Calculations on rutile titania (#136) (-2% axial strain in the [001] direction) with PBE yield a lattice constant a of 4.678 angstrom, a lattice parameter c of 2.908 angstrom, a volumetric mass density of 4.167 g/cm3, an average nearest-neighbor distance of 1.945 angstrom, a shortest Ti–neighbor distance in the first coordination shell of 1.945 angstrom and a distance from Ti to its farthest first-shell neighbor of 2.016 angstrom. Experiment gives unstrained TiO2 (P42/mnm) a = 4.59, c = 2.96 Å (powder, X-ray diffraction). Experiment gives unstrained TiO2 (rutile, P42/mnm) a density of 4.26 g/cm³ (white pigment).

Calculations on rhombohedral sodium hafnium chloride Na<sub>2</sub>Hf<sub>3</sub>Cl<sub>8</sub> (#160) (+1.5% isotropic strain within the (11-20) plane) with r2SCAN yield an E<sub>strain</sub> of 1.870 meV per atom and a direction-averaged in-plane stress σ<sub>ip</sub> (positive for tension) of 1.032 GPa.

Calculations on TaTiRe2 (P2/m) with PET-OMAD-S (machine-learned potential) yield a volume per atom of 15 Å³/atom.

With PET-MAD-S 1.6 (machine-learned potential), we obtain for trigonal ordered W<sub>0.5</sub>Mo<sub>0.5</sub>SSe (#156) (remark: doubtful: it includes the strain energy of another functional's geometry) an enthalpy of formation of -0.8 eV atom⁻¹.